Simulation summary

Calculations on the (11-20) Zn2SSe surface (space group #160) (film thickness 7.9 Å) with GGA-PBE yield an electron affinity of 3.8 eV.
Calculations on S_{Se}[0] in Ge2SSe (space group #31) (biaxially strained by +2.4% in the (010) plane (ordered-cell indices), supercell of 32 atoms) with rev-vdW-DF2 yield a mean outward shift of the defect site's first shell of neighbours of -0.090 Å and a largest shift of a host atom of 0.102 Å.
With GFN1-xTB (tight binding), we obtain for SnSi11 (space group C2) (remark: doubtful: the gap is so narrow that the bands may be inverted) a hole mass (harmonic mean over directions) of 0.274 m_e.
With r²SCAN, we obtain for Hf_{W} in NbWCN (space group #156) (substituted fraction x = 1/9) a density of states within about 0.4 eV of the Fermi level of 0.299 states/eV per atom.
Calculations on Hf3ZrS8 (space group #10) with MACE-MPA-0+D3(BJ) (machine-learned potential) yield a formation energy of -1.7 eV per atom.
With GGA-PBEsol, we obtain for Bi_{Nb} in TaNbW2C4 (space group #156) (substituted fraction x = 1/4) a density of states within about 0.4 eV of the Fermi level of 0.362 states/eV per atom.
With r²SCAN, we obtain for a nanosheet of HfSe2 (hafnium(IV) selenide) (space group #194) (2L) a computed band gap of 0.8 eV. In the lab, bulk HfSe2 (P-3m1) shows a band gap of 1.1 eV.
With GGA-PBEsol, we obtain for CdGeP2 (cadmium germanium diphosphide) (space group #160) a computed band gap of 0.0 eV. When CdGeP2 (chalcopyrite, I-42d) is measured, the band gap is 1.72 eV.
Calculations on a nanosheet of SnPb3O4 (space group #107) (1 monolayer) with r²SCAN (remark: doubtful) yield an ionization potential of 5.2 eV.
With GGA-PBEsol, we obtain for AgAuRe2O8 (space group #82) (remark: doubtful) a mean electronic relative permittivity of 6.534 and a long-wavelength refractive index (mean over directions) of 2.556.
With RPBE, we obtain for WAu3 (space group #225) a formation energy of 0.6 eV per atom.
With DFT-LDA, we obtain for Sn5Ge11 (space group #25) a density of states within about 0.4 eV of the Fermi level of 0.070 states/eV per atom.
With HSE06@PBE, we obtain for the (11-20) hexagonal gallium(III) phosphide surface (film thickness 11.6 Å) an ionization potential of 5.8 eV. Measurements on GaP (F-43m) find an ionisation energy of 6.01 eV.
Calculations on the (100) YAg2 surface (space group #139) (film thickness 7.3 Å) with DFT-LDA yield a surface energy of 1.6 J/m².
Calculations on AlBSbAs (space group #6) with r²SCAN yield a density of 4.662 g/cm³, a mean distance to the nearest neighbour of 2.294 Å, a lattice constant a of 6.835 Å, a lattice constant b of 3.841 Å, a lattice constant c of 12.85 Å and a β of the conventional cell of 97.90 °.
Calculations on a sheet of NaGaO2 with GGA-PBEsol (remark: doubtful) yield an electron affinity of 1.2 eV.